ordered In0.5Ga0.5N (No. 26) by GGA-PBEsol → atomic volume 13.3 Å^3/atom
Cs2CdPbBr6 (P4/mmm) by PET-OMat-S (machine-learned potential) → atomic volume 39.3 Å^3/atom
C54 TiSi2 (Fddd) by PET-OMat-S (machine-learned potential) → atomic volume 14.1 Å^3/atom [measured: volume 14.14 Å³/atom (diffraction)]
ordered Al0.5Ga0.5Sb (No. 115) by GGA-PBEsol → atomic volume 29.0 Å^3/atom